1. rutile O₂W: PBE formation enthalpy -1.85 eV atom⁻¹ [expt.: O2W (P21/c): formation enthalpy -589.6 kJ/mol (298 K, Kubaschewski thermochemical tables)]
2. monoclinic CoFe₃NiPd (Cm, #8): EAM (force field) min. optical phonon freq. at Γ (imag. as negative) 123.8 cm⁻¹
3. η-AuSn4 (Ccce), (001) surface, 13.0 Å film: RPBE work function 4.05 eV
4. trigonal Ge₃Si₂Sn (P3m1, #156), (112̄0) face, H-passivated thin film, t = 4.0 Å: r2SCAN EA 2.82 eV
5. cubic double perovskite Ba₂NbO₆Y, (110) face, thickness t = 8.9 Å: r2SCAN ionisation energy 5.50 eV
6. Au, (110) film, about 13 Å thick: r2SCAN work function 4.99 eV
7. Fe, (001) surface slab, approx. thickness 8 Å, Co instead of the outermost Fe: PBEsol (remark: doubtful: the cells may be in different spin or electronic states, so their differences needn't come from the stated change) mean density of states in a window of roughly ±0.2 eV centred on EF 1.337 states/eV per atom
8. D024 HfPd₃ (P6₃/mmc, #194): r2SCAN lattice parameter a 5.620 Å, c-axis length 9.228 Å [expt.: a = 5.595, c = 9.192 Å (diffraction)]